BaAg2SnSe4 (I222) (-1.5% uniaxial strain along [001]) was studied in PBE, where its volume equals 29.3 Å3/atom. Measurements on unstrained BaAg2SnSe4 (I222) find a volume of 27.81 Å³/atom (298 K, diffraction). ordered NiP0.5As0.5 (P-6m2) (biaxially strained by +2% in the (0001) plane) was studied in PET-OMAD-S (machine-learned potential), where its strain energy per atom equals 7.543 meV atom⁻¹ and its average in-plane stress (σxx + σyy)/2 (tensile > 0) equals 4.512 GPa.